DFT results

## AgCdSb2O7 (P-4m2)
r2SCAN meta-GGA results
magnetic moment per atom: 0.0 μB per atom

## HfMoB4 (Immm)
r2SCAN meta-GGA results
volume: 9 Å³/atom

## LaAlSi (P-6m2)
r2SCAN meta-GGA results
volume: 23 Å³/atom

## NiSi3P (P-3m1), (0001) surface, no spin
r2SCAN meta-GGA results
γ_surf: 0.1 J m⁻²

## PbGeS3 (P2_1/c)
r2SCAN+rVV10 results
calculated bandgap energy: 2.1 eV
experiment: band gap 2.4 eV (monoclinic)

## Zn(pyz)2(TiF6) under +0.5% strain
The DFT code (rVV10) results
free diameter of the channel bottleneck: 3.78 Å
CO2 binding energy: 54.5 kJ/mol
C2H2 binding energy: 61.4 kJ/mol
Xe binding energy: 45.4 kJ/mol

## LiBaHTe (P3m1), compare: mixture
LDA against the same mixture results
LDA energy relative to the mixture of competing phases: -14 meV/atom

## TiNiAs(331) surface (F-43m), ISPIN = 1
r2SCAN+rVV10 results
γ_surf: 1.5 J m⁻²

## Be4P6N12S (P1), (10-1) surface
r2SCAN meta-GGA results
γ_surf: 1.4 J m⁻²

## antiperovskite Ca3PbO(110) surface, a different cut
r2SCAN meta-GGA results
remark: may be polar
γ_surf: 1.3 J m⁻²

## KZnP (P-6m2)
r2SCAN meta-GGA results
volume: 24 Å³/atom
experiment: KZnP (P63/mmc): volume 24.48 Å³/atom (diffraction)

## Pt2CuZn (Fm-3m)
r2SCAN meta-GGA results
volume: 14 Å³/atom

## CaPtAl4Si2 (P4/mmm)
r2SCAN meta-GGA results
volume: 18 Å³/atom

## Y2Ni2I (P-3m1)
r2SCAN+rVV10 results
crystallographic density D_x: 5.68 g/cm³
energy relative to competing phases: 44 meV/atom
atomization energy per atom: 4.67 eV per atom
D(E_F): 0.70 per eV per atom

## AgBiCr2O8 (I-4)
r2SCAN+rVV10 results
crystallographic density D_x: 6.20 g/cm³
energy relative to competing phases: -31 meV/atom
atomization energy per atom: 4.58 eV per atom

## NaYSe2 (R-3m)
r2SCAN+rVV10 results
magnetic moment per atom: 0.0 μB per atom

## BeWN2 (P6_3mc)
HSE06 hybrid DFT results
calculated bandgap energy: 1.9 eV

## Mg3V2O8 (R-3m)
r2SCAN meta-GGA results
magnetic moment per atom: 0.0 μB per atom

## NiPtGa(310) surface (C2/m)
RPBE results
E_ads(H) from RPBE: -0.50 eV
E_ads of CH3 (RPBE): 0.83 eV
difference in adsorption energy (H minus CH3) calculated with the RPBE functional: -1.33 eV

## Cs2SiSe3 (C2/m)
HSE06 hybrid DFT results
calculated bandgap energy: 3.2 eV

## F on the Si face of 3C-SiC(111)
GGA-PBEsol results
remark: counted from the hydrogen-terminated face
induced surface stress: -0.0828 N/m

## HgPtV2O8 (C2/m)
r2SCAN meta-GGA results
crystallographic density D_x: 6.32 g/cm³
energy relative to competing phases: 8 meV/atom
atomization energy per atom: 4.87 eV per atom

## CaLaGe3 (Cmcm)
a learned potential, harmonic, on a structure that the potential relaxed and DFT didn't results
minimum optical mode frequency at Γ from a machine-learning force field (MLFF, imaginary modes negative): 45 cm⁻¹
highest Γ-point phonon frequency without LO-TO splitting (machine-learning potential): 229 cm⁻¹
lowest cell-doubling zone-boundary phonon frequency (MLIP, imaginary modes shown as negative): 26 cm⁻¹
frequency of the most unstable phonon mode with a machine-learned interatomic potential (negative, or 0 if all modes are stable): 0 cm⁻¹
highest phonon wavenumber calculated with a machine-learning force field: 231 cm⁻¹
first moment of the normalised phonon DOS from a machine-learned potential: 137 cm⁻¹

## GaP with 10^18.8 beryllium dopant atoms per cubic centimetre, synthesized at 900 °C with the anion share set to 0
HSE (33% exact exchange) defect energies in mass action results
log10 of the free hole concentration p in cm⁻³: 18.58

## Nd3Cu4Ge4(114) surface (Immm)
r2SCAN meta-GGA results
work function: 3.8 eV

## BaRh2B2 (I4/mmm)
GGA-PBEsol results
crystallographic density D_x: 7.14 g/cm³
D(E_F): 0.24 per eV per atom

## Heusler YPd2Bi, compare: mixture
RPBE against the same mixture results
E_RPBE(compound) − E_RPBE(competing-phase mixture): 69 meV/atom

## Zr3AuO (Cmcm)
r2SCAN meta-GGA results
magnetic moment per atom: 0.0 μB per atom

## CaPdSi3 (I4mm)
r2SCAN meta-GGA results
heat of formation: -0.5 eV per atom

## CdThTeO6 (P312)
r2SCAN+rVV10 results
volume: 14 Å³/atom

## Ba2NiCu2N2 (Cmce)
r2SCAN meta-GGA results
magnetic moment per atom: 0.0 μB per atom

## electron-doped Br/Si2/CH₃ (n = 1.9×10¹³ cm⁻², strain ε = +1%)
LDA (rigid bands) results
ΔE_g (Stark): 25 meV
gate-stack CET: 1.42 nm